1. In2GaAl3N6 (space group P3m1): PW91 (remark: doubtful: it includes the strain energy of another functional's geometry) formation energy -0.42 eV per atom
2. Mg2SrCO (space group P3m1, #156): HSE computed smallest direct gap 0.228 eV
3. hexagonal close-packed Zn, -1% strain applied along the [0001] axis: PET-OMat-S (machine-learned potential) (remark: doubtful: it relaxed to a cell whose proportions differ from the given one's by over 8%) energy relative to the unstrained cell 0.080 meV/atom, uniaxial stress, positive in tension -0.140 GPa
4. A-type Sc2O3: GGA-PBEsol (remark: without LO-TO splitting) highest zone-center phonon 559 cm⁻¹; vs measured: Sc2O3 (Ia-3): highest zone-centre phonon 669 cm⁻¹ (powder, Raman)